DFT results

With DFT-PBEsol, we obtain for Mo3Rh in Immm an E_form of 0.09 eV/atom.

Calculations on LaZnSi3 in I-4m2 with BEEF-vdW yield a V/N of 19.1 A^3/atom.

Calculations on monoclinic Al4GeO8 in C2/m (under uniaxial strain of +2% in the [100] direction) with MACE-MPA-0 (machine-learned potential) yield a V/N of 10.3 A^3/atom.

With DFT-PBEsol, we obtain for tetragonal KHI2 in I4/mcm (remark: without LO-TO splitting) a highest optical phonon frequency at Γ of 896 cm-1.

Calculations on orthorhombic Ga5N3O3 in Pmm2 with DFT-PBEsol yield an effective mass of electrons of 0.22 m_e.

Calculations on tetragonal NdScSi in I4/mmm with DFT-PBEsol (remark: doubtful) yield a density of states within about 0.2 eV of the Fermi energy of 5.214 states/eV per atom and a spin polarisation in the vicinity of the Fermi level of 91.95 %.

With r2SCAN+rVV10, we obtain for h-BN in P63/mmc a lattice constant a of 2.502 Å, a unit cell dimension c of 6.461 Å, a ρ of 2.352 g/cm³, an average distance from each atom to its closest neighbor of 1.445 Å, a distance from nitrogen to the closest atom in its first coordination shell of 1.445 Å and a d_max from N to its first coordination shell of 1.445 Å. When it is measured, a = 2.504, c = 6.658 Å (hexagonal layered (h-BN), powder, 300 K, x-ray diffraction) and the density is 2.25 g/cm³ (hexagonal, theoretical).

Calculations on monoclinic BiSb3O8 in C2 (+1% isotropic strain within the (001) plane) with DFT (r2SCAN) yield a V/N of 13.1 A^3/atom.

Calculations on orthorhombic TiV3C4 in Pmm2 with DFT (r2SCAN) yield a density of states within about 0.4 eV of the Fermi energy of 0.552 states/eV per atom and a highest phonon frequency at q = 0 for the cell used in the calculation of 714.1 cm-1.

With SevenNet-l3i5 (machine-learned potential), we obtain for rhombohedral Rb2AuI in R-3m a lowest zone-center optical phonon frequency (negative if imaginary) of 34.43 cm-1.

With SCAN, we obtain for Heusler TiFe2Sn a V/N of 13.4 A^3/atom. Experiment gives it a volume of 14.01 Å³/atom (diffraction).

Calculations on tetragonal Al2Ru in P4/mmm with DFT (r2SCAN) yield a Debye temperature Θ_D from the average sound velocity of 577.8 K. Measurements on Al2Ru (orthorhombic TiSi2 type, Fddd) find a Debye temperature of 520 K (ceramic, from elastic constants, ultrasonic pulse echo).

With WC, we obtain for monoclinic Ta5VSn6 in C2/m (remark: doubtful: it includes the strain energy of another functional's geometry) an E_form of 0.06 eV/atom.

With r2SCAN+D3(BJ), we obtain for rhombohedral MgPtO3 in R3c an effective mass of electrons of 1.71 m_e.

With SevenNet-0+D3(BJ) (machine-learned potential), we obtain for tetragonal BaZrN2 in I-42d a V/N of 19.8 A^3/atom.

Calculations on WCo2GeSi2 in P4mm with LDA+SOC yield a density of states within about 0.2 eV of the Fermi energy of 0.669 states/eV per atom.

With DFT-PBEsol, we obtain for monoclinic Mg2PbSnSe4 in P2/m a mean bond length between the Se site and its 6 nearest neighbours of 2.890 Å.

Calculations on orthorhombic Hf4CN3 in Cmmm with hybrid DFT (HSE06) yield a density of states within about 0.2 eV of the Fermi energy of 0.217 states/eV per atom.

With DFT (LDA), we obtain for orthorhombic ordered Mg0.75Cd0.25O in Cmmm an average electronic part of the relative permittivity of 3.821 and an orientationally averaged refractive index in the long-wavelength limit of 1.955.

With HSE06+D3(BJ), we obtain for Sn2Se3Te in P3m1 (remark: without LO-TO splitting) a highest optical phonon frequency at Γ of 255 cm-1.

With AM05, we obtain for hexagonal Pd2Si a density of states within about 0.2 eV of the Fermi energy of 0.199 states/eV per atom.

Calculations on hexagonal CrN2 in P6_3/mmc with optB88-vdW+U yield a V/N of 8.0 A^3/atom.

With MACE-MPA-0 (machine-learned potential), we obtain for hexagonal Hf3AuAl3Si2 in P-62m a V/N of 17.1 A^3/atom.

With hybrid DFT (HSE06), we obtain for orthorhombic Ga4NAs3 in Pmm2 a lowest zone-center optical phonon frequency (negative if imaginary) of 72.58 cm-1.

Calculations on trigonal TaNb2Si3C6 in P3m1 with DFT-PBEsol (remark: without LO-TO splitting) yield a highest optical phonon frequency at Γ of 795 cm-1.

Calculations on α-Ti in P6_3/mmc (under uniaxial strain of -0.5% in the [11-20] direction) with MACE-MPA-0 (machine-learned potential) yield a strain energy per atom of 0.101 meV atom⁻¹ and a uniaxial stress (tension positive) of -0.373 GPa.

With hybrid DFT (HSE06), we obtain for tetragonal Na2ScGaS4 in I-4 a computed lowest direct band-gap energy E_dir of 3.963 eV.

With DFT-PBEsol, we obtain for monoclinic LuAlTa2O8 in P2/m (remark: without LO-TO splitting) a highest optical phonon frequency at Γ of 820 cm-1.

Calculations on rhombohedral ordered PbS0.25Se0.5Te0.25 in R3m with PET-MAD-S 1.6 (machine-learned potential) yield a lowest zone-center optical phonon frequency (negative if imaginary) of 31.52 cm-1.

With WC, we obtain for cubic CaCu2In in Fm-3m a V/N of 17.9 A^3/atom.

Calculations on rhombohedral AgHg2Ga in R3m with DFT (r2SCAN) yield a density of states within about 0.2 eV of the Fermi energy of 0.293 states/eV per atom and a mean Fermi velocity ⟨v_F⟩ of 9.296 10⁵ m/s.

With DFT-PBEsol, we obtain for monoclinic Na2Ga2OSe3 in C2 (under uniaxial strain of +1% in the [010] direction) a computed energy gap of 1.68 eV.